Simulation summary

AgAl(001) slab (space group P21/m, No. 11), 6.6 Å film
functional: r2SCAN
nearest-neighbor distance averaged over all atoms: 2.668 angstrom
slab thickness between the outermost nuclei: 5.338 angstrom
separation of the closest pair of atoms: 2.636 angstrom

Sr3Au2Ge2(001) slab (space group C2/m, No. 12), 21.7 Å film
functional: r2SCAN
work function φ: 2.99 eV

Rh2AgSi (space group P4/mmm)
functional: HSE06
average DOS within approximately ±0.4 eV of the Fermi level: 0.330 states/eV per atom

Ti3Co2Al3 (space group P-62m, No. 189)
functional: EAM (force field)
remark: doubtful: it relaxed to a cell whose proportions differ from the given one's by over 8%; without LO-TO splitting
highest optical phonon frequency at Γ: 280 cm⁻¹

cobalt(II) fluorosulfate (space group P-3, No. 147)
functional: LDA+U
remark: doubtful
mh* (harmonic average over directions): 5.797 m0

SnGe7 (space group Pm), neutral Sn vacancy (site 1 of 2), 32-atom cell, Ge-rich
functional: HSE06
remark: doubtful: it includes the strain energy of another functional's geometry
energy of formation: 2.91 eV

Hf3Cu2Zn3 (space group P-62m, No. 189), iron dopant on a copper site, 1 in 6
functional: r2SCAN
substitutional energy: -0.06 eV

double perovskite Ca2FeSbO6, neutral helium at an interstitial site, 40-atom cell, from the pure elements
functional: r2SCAN+rVV10
remark: not the ground state; doubtful: it includes the strain energy of another functional's geometry
energy of formation: 1.67 eV

FeCo4 (space group P-3m1)
functional: PBEsol
net magnetization: 1.69 Bohr magnetons per atom
experimental value: Fe0.2Co0.8 (alloy): saturation moment per atom = 1.95 μB

Ga (space group Cmcm), (010) surface, 12.0 Å film
functional: TM
average DOS within approximately ±0.2 eV of the Fermi level: 0.432 states/eV per atom

K2AuAsS4 (space group P21/m, No. 11), neutral vacancy on the potassium sublattice (11-fold site), 32-atom cell, from the pure elements
functional: r2SCAN+D4
energy of formation: 4.15 eV

SrRuIr2Ga4 (space group R-3m, No. 166), copper dopant on a ruthenium site, 1 in 4
functional: HSE06
remark: doubtful: it includes the strain energy of another functional's geometry
substitutional energy: 0.64 eV

vacancy-ordered double perovskite Rb2ZrCl6 (space group Fm-3m), (111) surface, 17.5 Å film
functional: LDA
E_vac − E_VBM: 7.10 eV

BaOsTeO6 (space group P312, No. 149), neutral lithium at an interstitial site, 27-atom cell
functional: PBEsol
total magnetization of the cell: 5 μB
largest local magnetic moment (spin contribution): 1.293 μB

RhAs (space group Pnma), (100) surface, 14.1 Å film
functional: r2SCAN
average DOS within approximately ±0.2 eV of the Fermi level: 0.540 states/eV per atom

Pt2CuAl (space group Pmmm), Ag substituting for Cu, 1 in 8
functional: optB88-vdW
remark: doubtful: it includes the strain energy of another functional's geometry
substitutional energy: 0.65 eV

MgHg2SeTe2(010) slab (space group Cm, No. 8), 4.5 Å film
functional: PBEsol+D3
E_vac − E_VBM: 5.42 eV

GeBi2Se4 (space group R-3m), sheet, 1 layer
functional: TASK
E_vac − E_VBM: 5.85 eV

Pd3Ni (space group P4/mmm, No. 123), neutral vacancy on the nickel sublattice, 32-atom cell, Pd-rich
functional: PBEsol
energy of formation: 1.21 eV

y-yttrium disilicate, tin dopant on an yttrium site, 1 in 8
functional: optB88-vdW
remark: doubtful: it includes the strain energy of another functional's geometry
substitutional energy: 7.68 eV

Ba2V3O9 (space group P21, No. 4), bismuth dopant on a vanadium site (site 3 of 3), 1 in 6
functional: r2SCAN+rVV10
total magnetization of the cell: 0.000 μB
largest local magnetic moment (spin contribution): 0.000 μB

cobalt chromate(110) slab (space group Cmcm, No. 63), 13.4 Å film
functional: PBEsol
remark: doubtful
specific surface energy: 1.52 J/m^2

MnCoO4(110) slab (space group Imma, No. 74), 4.0 Å film
functional: r2SCAN+rVV10
remark: doubtful: the run may have ended in a false, metastable or unconverged electronic or spin state
largest local magnetic moment (spin contribution): 2.390 μB

BaPtAuAsSb (space group P4/nmm, No. 129)
functional: r2SCAN
average DOS within approximately ±0.4 eV of the Fermi level: 0.324 states/eV per atom

LaPt3Au (space group Imm2, No. 44)
functional: PET-MAD-S 1.6 (machine-learned potential)
formation energy: -0.62 eV atom⁻¹

SrCu4Sn (space group F-43m), Fe substituting for Cu, 1 in 16
functional: r2SCAN
substitutional energy: 0.94 eV

ZrTaSi(001) slab (space group I4/mmm, No. 139), 21.9 Å film
functional: r2SCAN
specific surface energy: 1.88 J/m^2

NaO3Cl (space group P213)
functional: HSE06
volume: 14.5 Å³/atom
experimental value: volume = 14.12 Å³/atom (diffraction)

SnB2TiO6 (space group R-3, No. 148), neutral vacancy on the boron sublattice, 40-atom cell
functional: PBEsol
theoretical largest spacing between adjacent energy levels near the Fermi level: 0.600 eV
theoretical energy gap between occupied and unoccupied states: 0.000 eV

Li2FeBr4 (space group Cmmm, No. 65), neutral vacancy on the bromine sublattice (4-fold site), 28-atom cell
functional: HSE06
theoretical energy gap between occupied and unoccupied states: 0.205 eV
total magnetization of the cell: 15 μB
largest local magnetic moment (spin contribution): 3.556 μB

Ti2Mo3Si4 (space group P21/c), Ge substituting for Si (next to 4 Mo, 1 Si and 4 Ti), 1 in 16
functional: r2SCAN
unit cell dimension a: 6.575 angstrom
cell parameter along the b axis: 6.641 angstrom
lattice parameter c: 6.429 angstrom
mean dopant–neighbour distance over the 9 closest atoms: 2.656 angstrom
volumetric strain based on volume per atom: 0.453 %

LuSi2NbO8 (space group I-4), Sb substituting for Si (site 2 of 2), 1 in 8
functional: SevenNet-0 (machine-learned potential)
substitutional energy: 5.09 eV